- Ag3ClS (R3, No. 146): r2SCAN+rVV10 formation energy from the elements -0.31 eV/atom
- platinum tin selenide PtSnSe (R3, No. 146): HSE06 theoretical minimum direct band gap 1.18 eV
- lead tin selenide PbSn2Se3 (Cmc2_1, No. 36): r2SCAN+rVV10 total magnetic moment per atom 0.00 Bohr magnetons per atom
- BeC4N4Se4Zn (P2_1, No. 4): r2SCAN, of the electrons alone, at long wavelengths optical index n 1.755, Δn 0.326
- RbAgSe (Cmcm): r2SCAN formation energy from the elements -0.79 eV/atom
- calcium magnesium hafnium nitride CaMgHf2N4 (R-3m, No. 166): r2SCAN formation energy from the elements -1.73 eV/atom
- AgFSrTe (P4/nmm, No. 129): r2SCAN+rVV10 highest value of the Brillouin figure n⁷p²/(ρv) 233 10⁻⁹ m² s/kg, pressure coefficient of the mean refractive index 5.26 10⁻³ per GPa, highest photoelastic stress coefficient 17.79 per TPa, maximum M_2 (longitudinal acoustic mode) 4.05 10⁻¹⁵ s³/kg
- intermetallic CaZrPt (F-43m, No. 216): PBEsol theoretical electronic band gap 0.00 eV
- intermetallic MgPdAg2 (P4/mmm, No. 123): r2SCAN average volume per atom 16.4 A^3/atom
- barium hafnium nitride BaHfN2 (P4/nmm, No. 129): HSE06 theoretical electronic band gap 2.34 eV; vs experiment: band gap = 2.17 eV (polycrystal, optical absorption edge)
- rubidium zinc sulfide Rb6ZnS4 (P6_3mc, No. 186): a switching path (energies and Berry phases in r2SCAN+rVV10) intrinsic coercive electric field E_c 322.6 MV/cm
- cesium calcium fluoride Cs3CaF5 (Immm, No. 71): HSE06 theoretical minimum direct band gap 7.61 eV
- calcium nickel silicide CaNi2Si2 (I4/mmm, No. 139): r2SCAN difference in %R between polarizations (λ = 532 nm) 24 points
- intermetallic Na9Li16Lu6Ir5 (Pmm2, No. 25): r2SCAN total magnetic moment per atom 0.00 Bohr magnetons per atom
- intermetallic ZrOs2 (Fd-3m, No. 227): r2SCAN density 15.57 g/cc, energy relative to competing phases 58 meV atom⁻¹, atomisation energy per atom 7.68 eV/atom, density of states at the Fermi level 0.91 per eV per atom
- sodium lithium copper telluride NaLi2Cu3Te3 (Imm2, No. 44): HSE06 theoretical electronic band gap 1.82 eV